First-principles data

HSE gives Mg3Nb6O11 (space group P-3m1) a volume of 12 Å³ per atom. Experimentally, Mg3Nb6O11 (P-3m1) has a volume of 11.80 Å³/atom (diffraction).
r²SCAN gives K4Au8Ga (space group C2/m) a volume of 25 Å³ per atom.
r²SCAN+rVV10 gives Ba4Bi2O (space group I4mm) a volume of 37 Å³ per atom.
HSEsol predicts that Ba8Bi15PO48 (space group P312) has a volume of 16 Å³ per atom.
r²SCAN predicts that LuGaO3 (space group P6_3cm) has a volume of 12 Å³ per atom.
r²SCAN predicts that Ca2CuO3 (space group Immm) has a volume of 12 Å³ per atom. Experimentally, Ca2CuO3 (Immm) has a volume of 12.56 Å³/atom (diffraction).
r²SCAN predicts that β-copper pyroarsenate has a volume of 12 Å³ per atom. Measurements on Cu2As2O7 (C2/c) find a volume of 12.40 Å³/atom (293 K, diffraction).
r²SCANh predicts that Ca7CdZn8O16 (space group Cm) has a volume of 12 Å³ per atom.
r²SCAN predicts that Fe6Ga (space group R-3m) has a volume of 12 Å³ per atom.
r²SCAN predicts that Co5Al4Si (space group P4/mmm) has a volume of 11 Å³ per atom.
GGA-PBEsol predicts that Tl2Cu2SnS4 (space group Ibam) has a volume of 22 Å³ per atom. In experiments on it, the volume is 22.58 Å³/atom (175 K, diffraction).
r²SCAN+rVV10 gives Th5GeSe4 (space group Immm) a volume of 26 Å³ per atom.